Calculations on AgSb₂F₁₂ [P1̄] (-0.8% (001) biaxial strain) with r²SCAN+D3(BJ) (remark: doubtful: the average over energy may be far from the value at the Fermi level itself, and can even change the other way) yield a mean density of states in a window of roughly ±0.4 eV centred on E_F of 0.210 states/eV per atom.
Calculations on Ta₃Co₇FeAl [P3m1] with SevenNet-0 (machine-learned potential) yield a single-crystal elastic constant C44 of 21.72 GPa, a VRH Poisson's ratio of 0.415, a longitudinal acoustic velocity (polycrystalline average) of 4.725 km s⁻¹, a polycrystalline transverse sound velocity of 1.797 km s⁻¹ and a Θ_D (elastic) of 261.2 K.
Calculations on Ca₂CdAsSb [Cmc2₁] with PBEsol yield a volume per atom of 27.0 Å3/atom.
With HSE06+D3, we obtain for C10H15N3O8 [P1] a maximum first-shell N–neighbour separation r_max of 1.042 angstrom.
Calculations on Na₂LiAg₃C₆ [R32] with PET-OMat-S+D3(BJ) (machine-learned potential) yield a Hill shear modulus of 13.59 GPa, a Hill Young's modulus E_H of 35.47 GPa, a single-crystal elastic constant C11 of 25.18 GPa, a single-crystal elastic constant C12 of 18.24 GPa, a single-crystal elastic constant C13 of -6.41 GPa and a single-crystal elastic constant C33 of 308.6 GPa.
With PET-OMat-S (machine-learned potential), we obtain for Pd₂Ga [C2/m] (remark: without LO-TO splitting) a top zone-centre optical mode of 210 cm⁻¹.
Calculations on MgZr₄In₅ [P4/mmm] with r2SCAN yield a mean density of states in a window of roughly ±0.2 eV centred on E_F of 0.517 states/eV per atom.
With TASK, we obtain for Hg₂Be₃Se₃Te₂ [Cm] (+2% strain along [010], no Poisson relaxation) a theoretical band gap of 1.40 eV.
With WC, we obtain for Zn₂BiI [P4/mmm] a mean density of states in a window of roughly ±0.2 eV centred on E_F of 0.303 states/eV per atom, a mean Fermi velocity ⟨v_F⟩ of 9.297 10⁵ m/s, a single-crystal elastic constant C11 of 65.76 GPa, a single-crystal elastic constant C12 of 89.11 GPa, a single-crystal elastic constant C13 of 26.39 GPa and a single-crystal elastic constant C33 of 126.3 GPa.
With r²SCAN+D3(BJ), we obtain for HfPtVS₆ [P3̄1c] a magnetic moment per atom of 0.11 μB/atom.
With HSE03, we obtain for MnCo2Pd9 [P4/mmm] a magnetic moment per atom of 1.00 μB/atom.
Calculations on BaCuTeF [P4/nmm] with PBEsol yield a lattice parameter a of 4.363 angstrom, a unit cell dimension c of 9.261 angstrom, a calculated density of 6.547 g/cm³ and an average nearest-neighbor distance ⟨d_NN⟩ of 2.637 angstrom. In experiments on BaCuTeF (P4/nmm), a = 4.43, c = 9.371 Å (cell quoted from ICSD entry 245624).